Simulation summary

HSE06 gives ZnSiB$_{2}$O$_{6}$ in R$\bar{3}$ a theoretical smallest direct band-gap energy E$_{g}$,dir of 7.29 eV, a crystallographic density D$_{x}$ of 4.25 g cm⁻³ and a signed distance to the hull of all other phases (positive above) of 125 meV atom⁻¹.
HSE06 predicts that Ge$_{2}$As$_{2}$Te in Cc has a theoretical smallest direct band-gap energy E$_{g}$,dir of 0.86 eV.
r2SCAN predicts that TaAgK$_{2}$O$_{4}$ in P4/mmm has a theoretical smallest direct band-gap energy E$_{g}$,dir of 2.88 eV.
HSE06 gives Cs$_{4}$Ge$_{2}$BrCl$_{7}$ in Cm a theoretical smallest direct band-gap energy E$_{g}$,dir of 2.48 eV.
HSE06 gives Sr$_{2}$K$_{4}$As$_{2}$O in I4/mmm a theoretical smallest direct band-gap energy E$_{g}$,dir of 1.96 eV.
HSE06 gives GaTlO$_{2}$ in Ima2 a theoretical smallest direct band-gap energy E$_{g}$,dir of 3.39 eV and a theoretical band gap with SOC of 3.06 eV.
HSE06 predicts that MgO$_{2}$ in P6$_{3}$/mmc has a theoretical smallest direct band-gap energy E$_{g}$,dir of 4.92 eV, a crystallographic density D$_{x}$ of 3.14 g cm⁻³ and a signed distance to the hull of all other phases (positive above) of 230 meV atom⁻¹. In the lab, MgO2 (Pa-3) shows an optical gap of 4.41 eV (nanostructure, UV-Vis absorption) and a density of 3.3 g/cm³.
HSE06 gives HgBr in I4/mmm a theoretical smallest direct band-gap energy E$_{g}$,dir of 3.48 eV.
HSE06 predicts that pyrochlore Lu2Ti2O7 in Fd-3m has a theoretical smallest direct band-gap energy E$_{g}$,dir of 4.36 eV.
HSE06 predicts that LaCa$_{2}$H$_{2}$F$_{5}$ in Imm2 has a theoretical smallest direct band-gap energy E$_{g}$,dir of 4.27 eV.
r²SCAN+rVV10 predicts that Na4Li2PbO5 in I4mm has a theoretical smallest direct band-gap energy E$_{g}$,dir of 1.92 eV.
HSE06 gives BiKCs$_{2}$Cl$_{6}$ in R$\bar{3}$ a theoretical smallest direct band-gap energy E$_{g}$,dir of 4.97 eV. Measurements on BiKCs2Cl6 (Fm-3m) find an optical gap of 3.35 eV (powder, diffuse reflectance).